Crystal, Symmetry, Theory, Remark, Average volume per atom [Å³ per atom], experiment
Be6CdHgS8, F-43m, SCAN, -, 16.9, -
MnCdTe2, R3m, SevenNet-0+D3(BJ) (machine-learned potential), not the ground state, 32.4, -
Mn3P, I-4, SevenNet-l3i5 (machine-learned potential), -, 10.9, volume 12.13 Å³/atom (diffraction)
NiHf2Si3, Fmmm, GGA-PBEsol, -, 15.2, -